According to GGA-PBEsol, Ge₃Hf₃N₈ in R3, no. 146 has a theoretical density of 7.706 g/cm3, an average distance from each atom to its closest neighbor of 1.902 Å, a unit cell dimension a of 10.01 Å, a lattice constant c of 6.442 Å and a mean Hf-site bond distance (CN = 4) of 2.029 Å.
According to GGA-PBEsol, TlCN₂ in P6₃/mmc, no. 194 has a theoretical density of 6.350 g/cm3, an average distance from each atom to its closest neighbor of 1.567 Å, a unit cell dimension a of 3.848 Å, a lattice constant c of 9.966 Å and a mean Tl-site bond distance (CN = 6) of 2.551 Å.
At the GGA-PBE level, NiBi2SnO6 in Cm (remark: not the ground state) shows a theoretical density of 8.031 g/cm3, an average distance from each atom to its closest neighbor of 2.046 Å, a unit cell dimension a of 5.976 Å, a lattice constant b of 5.796 Å, a lattice constant c of 8.262 Å and a lattice parameter β (conventional cell) of 92.40 °.
At the GGA-PBE level, Co3ZnN in Pm-3m (spins alternating (111) planes) shows a theoretical density of 8.246 g/cm3 and an average distance from each atom to its closest neighbor of 2.014 Å.
At the GGA-PBE level, BaPd2PAs in P4mm shows a theoretical density of 6.906 g/cm3, an average distance from each atom to its closest neighbor of 2.659 Å, a unit cell dimension a of 4.348 Å, a lattice constant c of 5.799 Å and a mean Ba-site bond distance (CN = 16) of 3.552 Å.
At the GGA-PBE level, Na₃VAs₂Cl₂ in Fmm2, no. 42 (P = 2 GPa) shows a theoretical density of 3.055 g/cm3, an average distance from each atom to its closest neighbor of 2.450 Å, a minimum first-shell distance around V of 2.264 Å, a longest center-to-vertex distance in the V coordination polyhedron of 2.280 Å and a change in cell volume of -21.81 %.
According to GGA-PBEsol, GeSi₂C₃ in P3m1, no. 156 has a theoretical density of 4.170 g/cm3, an average distance from each atom to its closest neighbor of 1.899 Å, a unit cell dimension a of 3.139 Å, a lattice constant c of 7.692 Å and a mean Ge-site bond distance (CN = 4) of 1.957 Å.
According to GGA-PBEsol, Ni2MnHg in Fm-3m has a theoretical density of 11.62 g/cm3, an average distance from each atom to its closest neighbor of 2.586 Å, a unit cell dimension a of 5.973 Å and a mean Hg-site bond distance (CN = 8) of 2.586 Å.
According to GGA-PBE, GeSi₅C₆ in P3m1, no. 156 has a theoretical density of 3.663 g/cm3, an average distance from each atom to its closest neighbor of 1.902 Å, a unit cell dimension a of 3.120 Å, a lattice constant c of 15.33 Å and a mean Ge-site bond distance (CN = 4) of 1.954 Å.
At the GGA-PBE level, diaspore (AlHO₂) in Pnma, no. 62 shows a theoretical density of 3.293 g/cm3, an average distance from each atom to its closest neighbor of 1.385 Å, a unit cell dimension a of 9.504 Å, a lattice constant b of 2.872 Å, a lattice constant c of 4.433 Å and a mean Al-site bond distance (CN = 6) of 1.934 Å. Measurements on AlHO2 (Pnma) find a density of 3400 kg/m³ (diaspore, α, 298 K) and a = 9.425, b = 2.845, c = 4.401 Å (diffraction, on the paper's own axes).
According to GGA-PBEsol, Zr2Ta3N5 in I4/mmm has a theoretical density of 12.02 g/cm3, an average distance from each atom to its closest neighbor of 2.192 Å, a unit cell dimension a of 3.147 Å, a lattice constant c of 22.18 Å and a mean Ta-site bond distance (CN = 6) of 2.213 Å.
At the PBE+D3(BJ) level, PNbC2 in P63mc shows a theoretical density of 5.370 g/cm3, an average distance from each atom to its closest neighbor of 1.854 Å, a unit cell dimension a of 3.011 Å, a lattice constant c of 11.65 Å and a mean P-site bond distance (CN = 3) of 1.813 Å.
At the GGA-PBEsol level, CsCl-type NiZr shows a theoretical density of 7.850 g/cm3, an average distance from each atom to its closest neighbor of 2.741 Å, a unit cell dimension a of 3.165 Å and a mean Zr-site bond distance (CN = 8) of 2.741 Å.
According to r²SCAN, NaBiS₂ in R-3m, no. 166 has a theoretical density of 5.144 g/cm3, an average distance from each atom to its closest neighbor of 2.860 Å, a unit cell dimension a of 4.044 Å, a lattice constant c of 20.25 Å and a shortest Bi nearest-neighbor distance of 2.838 Å.
At the GGA-PBEsol level, Ga₃AlN₄ in Pmm2, no. 25 shows a theoretical density of 5.446 g/cm3, an average distance from each atom to its closest neighbor of 1.918 Å, a unit cell dimension a of 3.160 Å, a lattice constant b of 6.319 Å, a lattice constant c of 4.463 Å and a mean N-site bond distance (CN = 4) of 1.934 Å.
At the GGA-PBEsol level, LiPtGa₂ in Fm-3m, no. 225 shows a theoretical density of 10.08 g/cm3, an average distance from each atom to its closest neighbor of 2.634 Å, a unit cell dimension a of 6.083 Å and a mean Pt-site bond distance (CN = 8) of 2.634 Å. Experimentally, it has a = 6.055 Å (filled CaF2 type).
According to rev-vdW-DF2, Pb₂Si₄C₃Ge₃ in P3m1, no. 156 has a theoretical density of 5.940 g/cm3, an average distance from each atom to its closest neighbor of 2.156 Å, a unit cell dimension a of 3.416 Å, a lattice constant c of 21.60 Å and a d_avg (Pb site to first-shell neighbours) of 2.221 Å.
At the GGA-PBE level, SnSi₁₁ in Pmm2, no. 25 shows a theoretical density of 2.744 g/cm3, an average distance from each atom to its closest neighbor of 2.387 Å, a unit cell dimension a of 3.933 Å, a lattice constant b of 11.83 Å, a lattice constant c of 5.563 Å and a mean Sn-site bond distance (CN = 4) of 2.566 Å.
According to GGA-PBEsol, B2 AlIr has a theoretical density of 13.62 g/cm3, an average distance from each atom to its closest neighbor of 2.589 Å, a unit cell dimension a of 2.989 Å and a mean Ir-site bond distance (CN = 8) of 2.589 Å. Measurements on AlIr (Pm-3m) find a density of 13.709 g/cm³ (X-ray) and a = 2.983 Å (CsCl type).
At the GGA-PBEsol level, HfZrS₄ in R-3m, no. 166 shows a theoretical density of 6.027 g/cm3, an average distance from each atom to its closest neighbor of 2.529 Å, a unit cell dimension a of 4.685 Å, a lattice constant c of 17.30 Å and a mean S-site bond distance (CN = 4) of 2.678 Å.
At the PBE+D3(BJ) level, InB5N5P in Amm2 shows a theoretical density of 3.405 g/cm3, an average distance from each atom to its closest neighbor of 1.524 Å, a unit cell dimension a of 6.460 Å, a lattice constant b of 2.714 Å, a lattice constant c of 15.01 Å and a mean In-site bond distance (CN = 3) of 1.968 Å.
At the GGA-PBE level, Ta5N6 in P63/mcm shows a theoretical density of 13.33 g/cm3, an average distance from each atom to its closest neighbor of 2.156 Å, a unit cell dimension a of 5.217 Å, a lattice constant c of 10.45 Å and a mean Ta-site bond distance (CN = 6) of 2.174 Å. As measured, Ta5N6 (P63/mcm) has a = 5.213, c = 10.426 Å (hexagonal).
At the GGA-PBEsol level, Sc₂V₂CoCu in P4/mmm, no. 123 shows a theoretical density of 5.835 g/cm3, an average distance from each atom to its closest neighbor of 2.645 Å, a unit cell dimension a of 2.931 Å, a lattice constant c of 10.41 Å and a mean Co-site bond distance (CN = 8) of 2.499 Å.
At the GGA-PBEsol level, GeSiN₂O in P1, no. 1 (P1 ordered phase, 71% dissimilar pairs) shows a theoretical density of 3.728 g/cm3 and an average distance from each atom to its closest neighbor of 1.699 Å.
At the r²SCAN level, AgPbSi in P6₃/mmc, no. 194 shows a theoretical density of 8.729 g/cm3, an average distance from each atom to its closest neighbor of 2.920 Å, a unit cell dimension a of 5.081 Å, a lattice constant c of 5.839 Å and a mean Ag-site bond distance (CN = 14) of 3.226 Å.
According to GGA-PBEsol, Ba3PbHf2O9 in P4/mmm has a theoretical density of 8.403 g/cm3, an average distance from each atom to its closest neighbor of 2.256 Å, a unit cell dimension a of 4.196 Å, a lattice constant c of 12.57 Å and a mean Pb-site bond distance (CN = 6) of 2.121 Å.
According to GGA-PBE, ScNi₂In in Fm-3m, no. 225 has a theoretical density of 7.412 g/cm3, an average distance from each atom to its closest neighbor of 2.722 Å, a unit cell dimension a of 6.286 Å and a mean Ni-site bond distance (CN = 8) of 2.722 Å.
At the GGA-PBEsol level, OsSnO in Pmn2₁, no. 31 shows a theoretical density of 11.50 g/cm3, an average distance from each atom to its closest neighbor of 2.104 Å, a unit cell dimension a of 2.885 Å, a lattice constant b of 5.135 Å and a mean O-site bond distance (CN = 4) of 2.267 Å.
According to GGA-PBEsol, HfZrGe2O8 in P422 has a theoretical density of 7.394 g/cm3, an average distance from each atom to its closest neighbor of 1.859 Å, a unit cell dimension a of 5.098 Å, a lattice constant c of 4.692 Å and a mean Ge-site bond distance (CN = 4) of 1.793 Å.
At the GGA-PBEsol level, MnCoTi2O6 in R3 (remark: not the ground state) shows a theoretical density of 5.042 g/cm3, an average distance from each atom to its closest neighbor of 1.918 Å, a unit cell dimension a of 5.022 Å, a lattice constant c of 13.83 Å and a mean Co-site bond distance (CN = 6) of 2.070 Å.
At the GGA-PBEsol level, Sr₂HfZrO₆ in Pmm2, no. 25 shows a theoretical density of 6.406 g/cm3, an average distance from each atom to its closest neighbor of 2.162 Å, a unit cell dimension a of 4.106 Å, a lattice constant b of 8.217 Å, a lattice constant c of 4.156 Å and a mean Zr-site bond distance (CN = 6) of 2.070 Å.
At the r2SCAN+rVV10 level, PbSi₃C₂Ge₂ in P3m1, no. 156 shows a theoretical density of 5.824 g/cm3, an average distance from each atom to its closest neighbor of 2.146 Å, a unit cell dimension a of 3.181 Å, a lattice constant c of 14.99 Å and a d_avg (Pb site to first-shell neighbours) of 2.442 Å.